Simulation summary

Task: estimate the HSE06+D3(BJ) result for a 2D slab of Ca2HgBr6 (C2/m) (3 monolayers).
Answer: computed minimum direct band gap 3.191 eV

As measured, YNbO4 (monoclinic fergusonite, C2/c) has a band gap of 4.56 eV (powder, 300 K, diffuse reflectance).
Task: estimate the HSE12s result for tetragonal yttrium niobate.
Answer: computed minimum direct band gap 5.919 eV

Q: What does HSE06 give for the (11-20) face of InAl3N2As2 (P3m1) (d_slab = 3.6 Å)?
A: The computed minimum direct band gap is 2.838 eV.

Task: estimate the PBEsol+D3 result for the (010) face of Ca2SnSe4 (Pbam) (d_slab = 5.8 Å).
Answer: computed minimum direct band gap 1.073 eV